Simulation summary

Formula	Symmetry	Case	Functional	Average volume per atom [Å³ per atom]	lab value
PtPdAgIn	Pmmm, orthorhombic	-	HSE06	16.7	-
Ti₄RuCu	P4/mmm, tetragonal	-	LDA	14.4	-
GaAl₂BP₄	R3m, rhombohedral	(0001) in-plane biaxial strain of -1.2%	GFN1-xTB (tight binding)	19.0	-
FeZr₂	I4/mcm, tetragonal	-	PET-OMat-S (machine-learned potential)	18.7	volume 19.01 Å³/atom (diffraction)
ordered MgSe₀.₅Te₀.₅	R3̄m, rhombohedral	-	WC	23.5	-
BaTl₂S₂Se₂	Cccm, orthorhombic	-	r2SCAN	31.1	-
Sr₂Au₃Sn	R3̄m, rhombohedral	-	PET-OMat-S (machine-learned potential)	24.9	-
NbTiCN	R3m, rhombohedral	-	LDA	10.0	-
Sn₂PtS₃Se₃	Cm, monoclinic	(001) in-plane biaxial strain of +2%	r2SCAN+rVV10	23.5	-
ZrTiNbAu	Cmm2, orthorhombic	-	r2SCAN	18.5	-
Sc₆As₃Te₂Se	C2/m, monoclinic	-	r2SCAN	22.2	-
InGaAl₂N₄	I4̄, tetragonal	(001) in-plane biaxial strain of +3%	r2SCAN	12.1	-
magnesium dibromide (MgBr₂)	R3̄m, rhombohedral	-	PET-MAD-S 1.6+D3(BJ) (machine-learned potential)	26.5	-
niobium monotelluride (NbTe)	P6̄m2, hexagonal	-	r2SCAN	21.7	-
Ra₂LaMoO₆	Fm3̄m, cubic	-	HSE06	16.2	-
CdHg₃Zn₄Te₈	P3m1, trigonal	-	LDA	30.5	-
NbSe2Cl2	C2/m	-	HSE06+D3(BJ)	21.9	NbSe2Cl2 (P-1): volume 23.68 Å³/atom (diffraction)
GaAl₂B₂N₅	Imm2, orthorhombic	-	PBEsol	8.6	-
NaAlSe2	I4/mcm	-	TM	22.1	NaAlSe2 (C2/c): volume 24.88 Å³/atom (diffraction)
Ta2O5	Pbam	-	r2SCAN	17.2	Ta2O5 (Pmmm): volume 12.73 Å³/atom (diffraction)
ordered GeTe₁.₅Se₀.₅	Cm, monoclinic	-	r2SCAN+D3(BJ)	34.0	-
iron monoboride (FeB)	Cmcm, orthorhombic	-	PET-OMat-S (machine-learned potential)	8.0	FeB (Pnma): volume 8.23 Å³/atom (300 K, diffraction)
Cu₂CdSnS₂Te₂	Fmm2, orthorhombic	0.5 GPa	PBEsol	24.6	-
Ga₂Al₃N₃P₂	R3m, rhombohedral	-	r2SCAN+SOC	14.2	-